Within SevenNet-0 (machine-learned potential), LaMnPb (P4/nmm) (remark: not the ground state) is found to have a C44 of 11.09 GPa, an isotropic Poisson ratio (VRH) of 0.336, a polycrystalline longitudinal sound velocity of 2.668 km/s, a polycrystalline transverse sound velocity of 1.325 km/s and a Debye temperature from elastic wave velocities of 147.1 K.
Within HSE06 hybrid DFT, tetragonal CuLi2 (I4/mmm) is found to have a DOS within ~0.2 eV of EF of 0.328 states/eV per atom and a mean Fermi speed of 8.014 10⁵ m/s.
monoclinic potassium diiodoaurate(I) (KAuI2) (C2/m) was studied in r2SCAN meta-GGA, where its heat of formation equals -0.97 eV per atom.
Na2ScSbTe4 (P2/m) was studied in DD-r2SCANH, where its theoretical bandgap equals 1.59 eV.
Within HSE06 hybrid DFT, monoclinic Ga2Cu2STe3 (C2) (remark: without LO-TO splitting) is found to have a highest optical phonon frequency at Γ of 311 cm⁻¹.
alpha-hafnium nitride bromide was studied in rVV10, where its highest Γ-point phonon frequency of the simulation cell equals 759.9 cm⁻¹.
Within DFT (PBEsol), monoclinic GaInCr2O6 (Pm) is found to have a DOS within ~0.2 eV of EF of 0.112 states/eV per atom, a spin polarisation near the Fermi level of 88.65 %, a Hill shear modulus of 59.73 GPa, a VRH-averaged elastic modulus E of 161.1 GPa, a largest on-site spin moment of 2.527 μ_B and an isotropic Poisson ratio (VRH) of 0.348.
Within WC, orthorhombic SrBa (Cmmm) is found to have a volume of 51.4 Å³ per atom.
D022 tantalum trialuminide (+0.75% shear, axes [100] and [001]) was studied in DFT-LDA, where its DOS within ~0.2 eV of EF equals 0.162 states/eV per atom, its mean Fermi speed equals 3.270 10⁵ m/s, its strain energy Es equals 0.302 meV atom⁻¹ and its stress in shear equals 0.849 GPa.
Within DFT (PBEsol), AgInSb (Ima2) is found to have a K0 of 70 GPa.
cubic SnPtMgLi (F-43m) was studied in PET-OMAD-S (machine-learned potential), where its Hill shear modulus equals 39.11 GPa, its VRH-averaged elastic modulus E equals 102.5 GPa, its C11 equals 110.9 GPa, its C12 equals 80.32 GPa, its C44 equals 71.85 GPa and its isotropic Poisson ratio (VRH) equals 0.311.
monoclinic AuAg2K3Cl6 (C2/m) was studied in HLE16, where its theoretical bandgap equals 5.11 eV.
Within DFT (PBEsol), tetragonal ZnMgO2 (I4_1/amd) (under 2.5 GPa) is found to have a wavenumber of the lowest-lying optical phonon at the Brillouin zone centre (negative if imaginary) of 159.3 cm⁻¹, a lattice thermal conductivity at 300 K, averaged over x, y and z of 16.43 W/mK, a lattice thermal conductivity perpendicular to the c axis at 300 K of 16.97 W/mK, a κL,c(300 K) of 15.34 W/mK and an average κL at 300 K (isotopically pure) of 16.65 W/mK.
AuLiCuPSe4 (I-4) (+1.5% uniaxial strain along [001]) was studied in DFT (PBEsol), where its theoretical bandgap equals 0.38 eV.
Within HSE06 hybrid DFT, Cs2ZrSe3 (Cmcm) is found to have a theoretical lowest direct bandgap of 2.228 eV.
Co2Pt8ZnCd (I4/mmm) (at 10 GPa) was studied in DFT (PBEsol) (remark: without LO-TO splitting), where its highest optical phonon frequency at Γ equals 272 cm⁻¹.
rhombohedral InZnPtBa (R3m) (uniaxially strained by -0.75% along [0001]) was studied in DFT-LDA, where its theoretical bandgap equals 0.00 eV.
MgZn3S4 (P3m1) was studied in HSE06 hybrid DFT, where its theoretical lowest direct bandgap equals 3.520 eV. Experiment gives Zn0.75Mg0.25S (alloy, P63mc) a band gap of 3.95 eV (film, 300 K, optical transmission).
Within HSE06 hybrid DFT, tetragonal W3Nb (P4_2/mmc) (remark: without LO-TO splitting) is found to have a highest optical phonon frequency at Γ of 295 cm⁻¹.
Within r2SCAN+rVV10, cubic SnAu2Li (Fm-3m) is found to have a DOS within ~0.2 eV of EF of 0.268 states/eV per atom.
Within HSE06 hybrid DFT, CuPt-ordered GaAlAs2 (R3m) (-0.75% biaxial strain in the (0001) plane) is found to have a theoretical lowest direct bandgap of 1.836 eV.
tetragonal TiCu4Te4 (I-42m) was studied in r2SCAN meta-GGA, where its static dielectric constant κ equals 12.7.
hexagonal Al2Ti (P6/mmm) was studied in SevenNet-l3i5 (machine-learned potential), where its volume equals 16.3 Å³ per atom. When Al2Ti (Cmmm) is measured, the volume is 16.09 Å³/atom (diffraction).
Ti2Rh2Co3Ni (Fmmm) (+2.4% uniaxial strain along [001]) was studied in HISS, where its DOS within ~0.2 eV of EF equals 0.252 states/eV per atom, its strain energy Es equals 5.734 meV atom⁻¹ and its axial stress under uniaxial loading (tensile positive) equals 6.451 GPa.
Within N12-SX, cubic Al4N3P (P-43m) (+0.75% (001) biaxial strain) is found to have a theoretical lowest direct bandgap of 0.640 eV.
tetragonal CuSiP2 (I-42d) (in the CuGeP2 lattice) was studied in HSE06 hybrid DFT (remark: without LO-TO splitting), where its highest optical phonon frequency at Γ equals 449 cm⁻¹.
Ca2PdNiZn (Imm2) was studied in DFT (PBEsol), where its volume equals 19.6 Å³ per atom.
monoclinic ZrHf3O8 (P2/m) was studied in SevenNet-0+D3(BJ) (machine-learned potential), where its wavenumber of the lowest-lying optical phonon at the Brillouin zone centre (negative if imaginary) equals 73.13 cm⁻¹.
tetragonal Sn2Ru2LaCa (P4mm) was studied in DFT (PBEsol), where its C33 equals 104.9 GPa, its C44 equals 16.79 GPa, its intraband plasma frequency ωp (isotropic average) equals 2.402 eV, its free-carrier plasma energy in the ab plane equals 2.537 eV, its c-axis unscreened plasma energy equals 2.104 eV and its directionally averaged resistivity–mean free path product equals 24.48 10⁻¹⁶ Ω m².
Within PET-OMat-S (machine-learned potential), ZrRh2Au (P4/mmm) is found to have a wavenumber of the lowest-lying optical phonon at the Brillouin zone centre (negative if imaginary) of 120.8 cm⁻¹.
Within WC, K2HgSnSe4 (I-42m) (at 4 GPa) is found to have a volume of 24.5 Å³ per atom. As measured, K2HgSnSe4 (I-42m) at ambient pressure has a volume of 28.27 Å³/atom (diffraction).
Within DFT (PBEsol), Mg5SSe4 (Immm) (at 4 GPa) is found to have a wavenumber of the lowest-lying optical phonon at the Brillouin zone centre (negative if imaginary) of 90.07 cm⁻¹, a lattice thermal conductivity at 300 K, averaged over x, y and z of 10.09 W/mK and an average κL at 300 K (isotopically pure) of 10.36 W/mK.